Simulation summary

crystal  space group  system  functional  remark  result  expt.
HgBe₄S₂Te₃  R3m, No. 160  -  PBEsol  -  density of states within about 0.2 eV of the Fermi energy 0.112 states/eV per atom  -
TaNbPd2  P4/mmm  -  LDA  -  density of states within about 0.2 eV of the Fermi energy 0.749 states/eV per atom  -
ordered Ge₁.₅Si₁.₅C  R3m, No. 160  -  BEEF-vdW  -  density of states within about 0.2 eV of the Fermi energy 0.143 states/eV per atom  -
yttrium aluminum gallium oxide (Y₄Al₃GaO₁₂)  P-1, No. 2  -  PBEsol  -  static k value 17.6  -
V-Fe-Co-Sn compound VFeCoSn  F-43m, No. 216  -  PBEsol  -  θ_D from the mean sound velocity 373.8 K  -
Co-Mn-Al compound Co₂MnAl  P4/mmm, No. 123  -  optB88-vdW  -  density of states within about 0.2 eV of the Fermi energy 0.473 states/eV per atom; Fermi velocity averaged over the Fermi surface 2.775 10⁵ m/s; spin polarisation of the electronic states near the Fermi level 79.16 %; largest on-site spin moment 2.747 μB  -
LaYCuGe  Amm2  -  HSE06  -  polycrystalline shear wave velocity 2.317 km s⁻¹; θ_D from the mean sound velocity 262.8 K  -
Ti-Rh-Ga compound TiRhGa  P6₃/mmc, No. 194  -  r2SCAN  -  volume per atom 14.5 Å^3/atom  -
In₅Al₃N₄Sb₄  R3m, No. 160  -  HSE06  -  computed bandgap 0.00 eV  -
lead mercury magnesium telluride (PbHg₂MgTe₄)  I-4, No. 82  -  MACE-MPA-0 (machine-learned potential)  without LO-TO splitting  highest Γ-point phonon frequency 204 cm^-1  -
Ir-Cu compound IrCu₃  Pmm2, No. 25  -  r2SCAN  -  electron-phonon resistivity at 300 K 12.0 μΩ·cm  -
hafnium tin arsenide (Hf₂SnAs₃)  P-4m2, No. 115  -  PBEsol  -  computed bandgap 0.00 eV  -
Cd3ZnO4  P-43m  +1% biaxial strain in the (110) plane  r2SCAN  -  volume per atom 15.1 Å^3/atom  -
Ba₄Hg₂BiAsSb₂  Pm, No. 6  -  HSE06  -  computed bandgap 0.36 eV  -
Au2Al2SSe3  C2  -  SOGGA11  doubtful: it relaxed to a cell whose proportions differ from the given one's by over 8%  volume per atom 29.8 Å^3/atom  -
InAl2P3  I-4m2  -  PBEsol  -  bulk modulus 80 GPa  -
BaTiMnP₂O  Pmmm, No. 47  -  PBEsol  -  density of states within about 0.2 eV of the Fermi energy 0.623 states/eV per atom; spin polarisation of the electronic states near the Fermi level -3.27 %; modulus of rigidity (Hill average) 50.95 GPa; Hill Young's modulus E_H 126.2 GPa; largest on-site spin moment 2.448 μB; Voigt-Reuss-Hill Poisson ratio ν_VRH 0.238  -
barium calcium ruthenium oxide (Ba₂CaRuO₆)  I4/m, No. 87  -  r2SCAN  not the ground state; doubtful  magnetic moment 0.20 Bohr magnetons per atom  -
V₃MoS₅Se₃  P3m1, No. 156  at the lattice parameters of W₃MoS₅Se₃  MS-PBEl  -  computed bandgap 0.00 eV  -
BaMg2N2  P-3m1  at 9 GPa  r²SCAN0  -  computed bandgap 2.78 eV  -
lithium hafnium iodide (Li₂HfI₆)  P-31m, No. 162  -  rVV10  -  bulk modulus 17 GPa  -
HfPd  Cmcm  -  PBEsol  -  formation energy per atom -0.68 eV per atom  formation enthalpy = -134.8 kJ/mol, or -0.6986 eV/atom (high-temperature mixing calorimetry at 1400 K)
Y3InS6  R3  -  r2SCAN  -  volume per atom 24.6 Å^3/atom  -
Ca-La-Zn compound CaLaZn₄  Imm2, No. 44  -  HSE06  -  density of states within about 0.2 eV of the Fermi energy 0.580 states/eV per atom  -
Na₂La₂SSe₃  P3m1, No. 156  -  r2SCAN  -  formation energy per atom -2.02 eV per atom  -
HfSi2GeO8  Cmm2  -  LDA  -  volume per atom 9.2 Å^3/atom  -
K₂GeSeTe  P2₁/m, No. 11  -  r2SCAN  -  static k value 10.9  -
ordered Mg₀.₅Zn₀.₅Te  Pmc2₁, No. 26  -  PBEsol  -  formation energy per atom -0.59 eV per atom  -
InGaAsSb  P4mm, No. 99  (001) biaxial strain, ε = +0.75%  HISS+SOC  -  volume per atom 25.9 Å^3/atom  -
tantalum tungsten molybdenum nitride (Ta₂W₂MoN₅)  P3m1, No. 156  +0.8% strain applied along the [0001] axis  PBEsol  -  density of states within about 0.2 eV of the Fermi energy 0.413 states/eV per atom; elastic strain energy 1.154 meV atom⁻¹; uniaxial stress (tension positive) 4.638 GPa  -
platinum cobalt nickel silicide (PtCoNi₂Si₂)  P4mm, No. 99  -  PBEsol  -  density of states within about 0.2 eV of the Fermi energy 0.565 states/eV per atom; modulus of rigidity (Hill average) 69.39 GPa; Hill Young's modulus E_H 189.1 GPa; elastic tensor component C11 274.3 GPa; elastic tensor component C12 212.5 GPa; elastic tensor component C13 176.5 GPa  -
Ge₅SSeTe₃  Cm, No. 8  (001) biaxial strain, ε = +2%  PBEsol  -  volume per atom 24.6 Å^3/atom  -